Simulation summary

According to GGA-PBE, ScAl2 (Fd-3m, No. 227) (at the lattice parameters of YAl2) has a lowest optical phonon at the zone centre (negative if imaginary) of 136.1 cm⁻¹.

At the GGA-PBE level, CO2 (P4_2/mnm, No. 136) (at a pressure of 4.5 GPa) shows a lowest optical phonon at the zone centre (negative if imaginary) of -670.3 cm⁻¹.

According to GGA-PBE, InGa2As3 (Imm2, No. 44) (+4.5% [001] uniaxial strain) has a lowest optical phonon at the zone centre (negative if imaginary) of 58.22 cm⁻¹.

According to GGA-PBEsol, LuGaO3 (P3m1, No. 156) ((0001) biaxial strain, ε = -3.6%) has a lowest optical phonon at the zone centre (negative if imaginary) of 79.13 cm⁻¹, a mean electronic relative permittivity of 4.271 and a long-wavelength refractive index (mean over directions) of 2.067.

At the GGA-PBE level, PbTiO3 (Pm-3m, No. 221) (at the lattice parameters of PbHfO3) shows a lowest optical phonon at the zone centre (negative if imaginary) of -349.8 cm⁻¹, a mean electronic relative permittivity of 9.012, a long-wavelength refractive index (mean over directions) of 3.002 and a birefringence (extraordinary less ordinary index) of 0.000. When unstrained PbTiO3 (P4mm) is measured, the electronic permittivity is 7 (300 K) and the refractive index is 2.668 (ceramic, at 633 nm, 300 K, ellipsometry).

At the PET-MAD-S 1.6 (machine-learned potential) level, LiCl (P6_3mc, No. 186) (under +4.5% shear between [0001] and [11-20]) shows a lowest optical phonon at the zone centre (negative if imaginary) of 66.54 cm⁻¹.

At the EAM (force field) level, Fe3Pd4Pt (I4/mmm, No. 139) shows a lowest optical phonon at the zone centre (negative if imaginary) of 103.4 cm⁻¹.

At the GGA-PBEsol level, AgIn (P-6m2, No. 187) shows a lowest optical phonon at the zone centre (negative if imaginary) of 74.28 cm⁻¹.